Crystal, Symmetry, System, Theory, Remark, Magnetic moment [μB per atom], experimental value
Mn2SSe2, -, "2D form, bilayer, 180° twist, Se on top of Se", r²SCAN, -, 1.60, -
Cr2Ru2Fe2InGa, #115, "(1,1) superlattice", DFT-LDA, -, 0.27, -
wolframite-type MnMoO4, -, -, r²SCAN, -, 0.83, -
Ag2AlFeS4, #82, -, GGA-PBEsol, -, 0.58, -
Co3Pt, Pmmn, -, GGA-PBEsol, -, 1.38, -
Rb2MnBr4, #139, -, PBEsol+SOC, not the ground state, 0.71, -
Nd2CdHg, #123, "(1,1) superlattice", HSE, "doubtful: the cells may be in different spin or electronic states, so their differences needn't come from the stated change", 1.92, -
RuCoCuAl, P4mm, -, DFT-LDA, -, 0.36, -
PbFCl-type NdSF, -, -, GGA-PBEsol, -, 1.00, -
Ni6MnBi, #225, "(1,1) superlattice", HSE, -, 0.80, -
Fe3CuSb4Te4, Pm, -, r²SCAN, not the ground state, 0.74, -
FeCo4Pt, Amm2, -, r²SCAN, -, 1.77, -
CoPtNi, #187, -, r²SCAN, -, 1.08, -
Fe4Co2MnNi, Pmmm, 1 + 1 superlattice, GGA-PBEsol, doubtful, 1.20, -
Eu2Zn4Si3Ge, #38, -, MGGAC, -, 1.39, -
HfVSe4, #164, "(2,2) superlattice", DFT-LDA, -, 0.17, -
VSe2, #164, -, r²SCAN+D3(BJ), -, 0.36, -
InCrFBr2, P4/mmm, -, BEEF-vdW, -, 0.80, -
MoWB2O8, #81, "(1,1) superlattice", GGA-PBEsol, -, 0.12, -
TiCrMo2C2N2, P-3m1, 2 + 2 superlattice, GGA-PBEsol, -, 0.08, -
Mn2CoRhZn4, #123, "(2,2) superlattice", AM05, -, 1.03, -
Ti4GaCuZn6, #10, "(1,1) superlattice", r²SCAN, -, 0.46, -
Fe2Co2Ni3Pd3, Pm, 1 + 1 superlattice, r²SCAN, -, 1.29, -
NaCuMnTeSe, #156, "(1,1) superlattice", r²SCAN, -, 1.00, -
Fe2CuCo2NiGa2, #115, -, r²SCAN, -, 1.10, -
MnCrS4, #187, "(1,1) superlattice", HLE17, -, 0.83, -
Heusler NbCo2Al, #225, -, WC, -, 0.50, saturation moment per atom 0.338 μB (L2_1)
Cs2MnCdBr6, #164, "(1,1) superlattice", HSE, -, 0.50, -
paramontroseite VO2, -, -, GGA-PBEsol, -, 0.33, -
FeCoNi2, #123, -, GGA-PBEsol, -, 1.39, -
1T-CrTe2, -, -, DFT-LDA, -, 0.78, saturation moment per atom 0.7 μB (magnetisation)
MgIr2CoC, #123, -, DFT-LDA, doubtful, 0.00, -